DFT results

[r2SCAN] Zn₂CdHgS₄ in No. 121: density = 5.29 g/cm³, energy above competing phases = 27 meV/atom, cohesive energy = 2.76 eV/atom
[r²SCAN+rVV10] Ca2(O2)Cl2 in C2/m: bulk modulus = 29 GPa
[r2SCAN] wolframite TaInO₄ in No. 13: net moment = 0.0 μB per atom
[r2SCAN] V₂O₅ in No. 85: volume = 13 Å³ per atom [lab value: V2O5 (Pmmn): volume 12.91 Å³/atom (diffraction)]
[LDA against the same mixture relaxed again] Li3SnGe2 in Cmcm, compare: mixture: energy in LDA above the mixture of its competing phases = 71 meV per atom
[rev-vdW-DF2] InScSb₂B₃N₃Te₆ in No. 143: energy of formation = -0.7 eV per atom
[r²SCAN+U] Zn6NiO8 in Fm-3m: net moment = 0.0 μB per atom
[r2SCAN] (100)-oriented Ru₃PaB surface in No. 221: surface energy = 2.4 J/m²
[r²SCAN+U] TiFeBiPbO₆ in No. 146: net moment = 0.0 μB per atom
[r2SCAN] La3CCl3 in I4132: net moment = 0.0 μB per atom
[r2SCAN] MnAgSe₂ in No. 160: bulk modulus = 63 GPa
[r2SCAN] GaCsP₂ in No. 14: shear modulus = 17 GPa, Young's modulus = 45 GPa
[r²SCAN+rVV10] SnCdCs₂ in No. 63: theoretical band gap = 0.4 eV
[PET-MAD, in a cluster expansion on structures that the potential relaxed and DFT didn't] Re₂TaTi in No. 225, pair: Ta Ti: disordering temperature by a learned potential's cluster expansion = 200 K, temperature of full disorder by a learned potential's cluster expansion = 210 K, share of antisites at 1000 K by a learned potential's cluster expansion = 50 %, ordering energy by a learned potential's cluster expansion = 9 meV per atom
[r²SCAN+rVV10, for the best-conducting or the mean polarisation] TaSnS₂ in No. 194 (remark: above a zero of ε1 at 2.46 eV that is too damped to count): energy of the lowest plasmon for the best-conducting or the mean polarisation = 19.98 eV
[r²SCAN+rVV10] TlBi in P21/m: volume = 31 Å³ per atom
[r2SCAN] (100)-oriented Al₄CuLu surface in No. 139: surface energy = 1.4 J/m²
[r2SCAN] CoAsO₄ in No. 65: density = 6.17 g/cm³, cohesive energy = 4.42 eV/atom
[HSE06] β-Al₂Ca₃N₄: theoretical least direct gap = 3.76 eV, density = 3.21 g/cm³, energy above competing phases = 5 meV/atom [lab value: Al2Ca3N4 (monoclinic, second polymorph): density 3.166 g/cm³ (single crystal, calculated from X-ray cell)]
[r2SCAN] Os₂Pa in No. 194: shear modulus = 38 GPa, Young's modulus = 109 GPa
[r2SCAN] MgLa₂ in No. 139: energy of formation = -0.1 eV per atom
[r2SCAN] (0001)-oriented MgSr₂TeO₆ surface in No. 148 (remark: may be polar): surface energy = 2.1 J/m²
[r2SCAN] Al₃Ru in No. 139: net moment = 0.0 μB per atom
[r2SCAN] (100)-oriented MoTiSr₂O₆ surface in No. 225: surface energy = 1.3 J/m²